WC gives GaB3N3P [P3m1, trigonal] (remark: doubtful: it includes the strain energy of another functional's geometry) an energy of formation of -0.37 eV per atom.

LDA gives TaWMo [I4mm] a density of states within about 0.2 eV of the Fermi level of 0.394 states/eV per atom and a mean Fermi velocity of 7.982 10⁵ m/s.

PBE0 gives ThTlAuS3 [Cmcm, orthorhombic] an onset of strong absorption (10 per μm) of 3.664 eV, a reflectance at 589 nm of 23.96 %, a refractive index at 589 nm of 2.918, an extinction coefficient at 589 nm of 0.000, a refractive index at 193 nm of 2.454 and an extinction coefficient at 193 nm of 2.161.

PBEsol predicts that the (110) surface of La2YNi [Pnma] (8.6 Å film) has a mean distance to the nearest neighbour of 2.676 Å, a distance between the film's outermost nuclei of 6.502 Å and a shortest distance between two atoms of 2.575 Å.

LDA predicts that Ca2Zn3Ga4Al [P-4m2] (remark: doubtful) has a density of states within about 0.4 eV of the Fermi level of 0.301 states/eV per atom.

r²SCAN predicts that SnGe2 [Pmm2, orthorhombic] has a density of states within about 0.4 eV of the Fermi level of 0.065 states/eV per atom.

HISS gives a (100)-oriented surface of strontium arsenide [Immm, orthorhombic] (slab thickness = 13.7 Å) (remark: doubtful: it includes the strain energy of another functional's geometry) a surface energy of 0.79 J/m².

GAM predicts that the (11-20) surface of CoPt3Ni3 [R3m] (5.3 Å film) has a work function of 4.73 eV.

r2SCAN+SOC gives a (110)-oriented surface of Ca2LaCu [P4mm, tetragonal] (slab thickness = 7.6 Å) (remark: doubtful: it includes the strain energy of another functional's geometry) a surface energy of 0.62 J/m².

rVV10 gives a freestanding sheet of AsP [C2/m, monoclinic] (3L) a mean distance to the nearest neighbour of 2.341 Å, a height between the outermost atoms of 10.60 Å and a mean spacing of the layers of 4.575 Å.

HISS predicts that VPdAu [C2/c, monoclinic] has a density of states within about 0.4 eV of the Fermi level of 0.467 states/eV per atom.

r²SCAN predicts that a neutral Zn-on-S antisite (site 1 of 3) in Zn2SSe [Pmm2] (24-atom cell) (remark: doubtful: the moment doesn't fit the electron count, so bands are partly filled on this k-mesh) has a calculated widest gap near the Fermi level of 1.174 eV and a calculated gap between filled and empty levels of 0.000 eV.

PET-OMAD-S (machine-learned potential) predicts that the (11-20) surface of VPdS2 [P-6m2] (4.6 Å film) has a surface energy of 1.23 J/m².

r²SCAN predicts that Au incorporated on the Cu sublattice (AuCu) in ZrNiCuAl [F-43m, cubic] (1 out of 8) has a substitution energy of 0.07 eV.

HSE06 predicts that a (11-20)-oriented surface of CaZnPH [R-3m, rhombohedral] (slab thickness = 6.0 Å) has a calculated band gap of 1.74 eV.

PET-MAD-S 1.6 (machine-learned potential) predicts that the (110) surface of TaW2Mo4 [I4mm] (4.5 Å film) has a surface energy of 3.02 J/m².

PBEsol gives La3Co3Bi [P63/m, hexagonal] (remark: without LO-TO splitting) a top optical phonon of 263 cm⁻¹.

r2SCAN+D4 gives a (100)-oriented surface of LaInOSe2 [P4/nmm, tetragonal] (slab thickness = 8.2 Å) an ionization potential of 4.86 eV.

HSE12s predicts that a neutral C monovacancy (VC) (site 1 of 3) in Nb2Ti3C5 [R-3m, rhombohedral] (40-site supercell) has a density of states within about 0.4 eV of the Fermi level of 0.236 states/eV per atom.

PBEsol predicts that the (100) surface of RuPt4Pd3 [I4/mmm] (3.9 Å film) has a density of states within about 0.2 eV of the Fermi level of 1.701 states/eV per atom.

BLYP predicts that MgPd2Ga [Fm-3m, cubic] has a calculated band gap of 0.00 eV.

Experimentally, RuSi (P213) has a band gap of 0.31 eV (activated resistivity). HISS predicts that FeSi-type ruthenium monosilicide [P213, cubic] has a calculated widest gap near the Fermi level of 1.010 eV and a calculated gap between filled and empty levels of 1.010 eV.

HSE06 predicts that a neutral Fe monovacancy (VFe) (14-fold site) in FeCoAl [P3m1, trigonal] (36-atom simulation cell, with respect to the elemental phases) (remark: doubtful: it includes the strain energy of another functional's geometry) has a defect formation energy of 0.07 eV.

BLYP+D3 gives a (11-20)-oriented surface of LaCu2InO4 [P-3m1, trigonal] (slab thickness = 9.0 Å) (remark: doubtful: it includes the strain energy of another functional's geometry) a surface energy of 0.95 J/m².